According to the study of adsorption in HSE06 (starting from r²SCAN's structures), the (001) face of scheelite-type BaWO₄ has an OH adsorption energy (HSE06) of 2.27 eV.

At the first-order quasi-harmonic phonons in HSE06 (with r²SCAN's k-mesh correction) level, InVO₄-III shows a HSE06 volume at 300 K including vibrational effects of 13.74 Å^3/atom and a proportion of the positive thermal expansion contribution cancelled by negative-Grüneisen phonons at 300 K in HSE06 of 7 %. In experiments on InVO4 (Cmcm), the volume is 13.53 Å³/atom (diffraction).

At the r²SCAN level, the (110) surface of Pr3Ni6Si2 (space group Im-3m) (remark: on the PrNiSi side of (110), with the saddle 0.12 eV below the gas) shows an activation barrier Ea for dissociative adsorption of NH₃(g) calculated with the r2SCAN functional of 0.00 eV.

At the r²SCAN level, the (311) face of Ni₇Si₁₆As (space group Fm3̄m) (no spin) shows an E_surf of 0.96 J/m2.

According to HSE, BeGa2S4 (space group I-42m) has a calculated min. direct gap of 3.43 eV.

According to the study of adsorption in HSE06 (starting from r²SCAN's structures), the (100) face of Bi₂WO₆ (space group Aea2) has an OH adsorption energy (HSE06) of 1.74 eV.

At the r²SCAN level, BaHo2FeS5 (space group I4/mcm) (remark: 4f moments left out; the magnetic order is undecided) shows a largest local moment of 3.22 μB, a saturation magnetisation μ_0M_s of 0.24 T, a modulus of the electron spin polarization P(EF) of 100 % and a lowest energy among non-FM spin configurations, referenced to FM of 1 meV per magnetic atom.

At the r²SCAN+rVV10 level, chalcopyrite AgAlSe₂ (space group I4̄2d) shows a mass density of 5.01 g/cc, an energy relative to competing phases of -39 meV per atom and a cohesive energy of the solid of 3.79 eV atom⁻¹. As measured, AgAlSe2 (I-42d) has a density of 5.07 g/cm³ (chalcopyrite, X-ray).